Computed values

Na₃FeO₄ (Pmn2₁, no. 31); r2SCAN; atomic volume 12.5 Å3/atom
TiCoGe (P6̄2m, no. 189); PBE; largest atomic magnetic moment 0.60 Bohr magnetons; saturation magnetization 0.00 T; abs(P(EF)) 0.0 %; energy gain of the FM state over the most stable alternative spin configuration -9 meV per magnetic atom
LuCd₂F₇ (Aem2, no. 39); r2SCAN; calculated direct band gap 4.38 eV
WMo₂Se₆ (Cmcm, no. 63); r2SCAN+D4; ΔHf -0.71 eV atom⁻¹
NaLi2MoF6 (R3), gap: HSE06, wavelength: 589, thickness: 500; r2SCAN+U with independent particles and HSE06's gap; high-frequency dielectric constant ε∞ in the independent-particle approximation 2.23
BaSbO₂Cl (Cmcm, no. 63); rev-vdW-DF2; atomic volume 20.8 Å3/atom [experiment: volume = 20.63 Å³/atom (diffraction)]
NaBaCl₃ (Cmcm, no. 63); r2SCAN+rVV10; ρ 3.32 g/cm3; decomposition energy ΔEd (compound minus competing phases) 33 meV atom⁻¹; crystal binding energy relative to isolated atoms 4.10 eV atom⁻¹
Cu3PS4 (Pmn21); an optimally tuned hybrid with spin-orbit coupling; calculated VBM–CBM gap 2.35 eV